DFT results

Q: What does r²SCAN give for SrGeO3 [P-1]?
A: The computed smallest direct band-gap energy E_g,dir is 4.13 eV.
In the lab, SrGeO3 (cubic perovskite, Pm-3m) shows a smallest direct gap of 3.5 eV.

Q: What does r²SCAN+rVV10 with HSE06 band edges give for N replacing Te (N(Te)) in monoclinic Cd2 Mg2 Se3 Te1 [C2] (remark: further charges may be stable)?
A: The number of unpaired electrons in the 0 charge state is 1 and the number of unpaired electrons in the -1 charge state is 0.00.

Q: What does r²SCAN give for the (111) surface of Co2GaAl [Fm-3m] (ending in Co over Al)?
A: The workfunction is 4.14 eV.

Task: estimate the r²SCAN result for a (0 1 0)-oriented orthorhombic Mo1 Ru3 surface [Pmmn] (top layer a half-occupied layer of Ru, then MoRu).
Answer: surface energy 3.23 J m-2

Q: What does r²SCAN with HSE06 band edges give for N replacing S (N(S)) in orthorhombic Ag1 Bi1 Cl2 S1 [Cmcm] (in the growth that favours it most)?
A: The formation energy at the VBM for charge state +1 is 3.39 eV, the formation energy at the VBM for charge state 0 is 3.27 eV and the formation energy at the VBM for charge state -1 is 3.91 eV.

Task: estimate the r²SCAN result for C replacing O complexed with Ta replacing Hf (C(O)–Ta(Hf)) in monoclinic hafnium dioxide (remark: the host may rearrange around C_O–Ta_Hf(+5); C_O–Ta_Hf(+5) may not be converged).
Answer: metastable E(5+/6+) - E_VBM 0.20 eV

Q: What does HSE give for the (110) surface of LiSr3IrO6 [C2/c] (ending in Sr over O, from the bulk band edges)?
A: The valence band maximum below the vacuum level is 3.05 eV.

Q: What does r²SCAN give for a configurationally random alloy of Cu3As0.5Sb0.5Se4 [I-42m]?
A: The mixing enthalpy is 1.2 meV per atom, the alloy interaction parameter is 0.040 eV per shared site, the ρ_calc is 5.70 g cm⁻³ and the volume expansion relative to Vegard's rule is 0.0 %.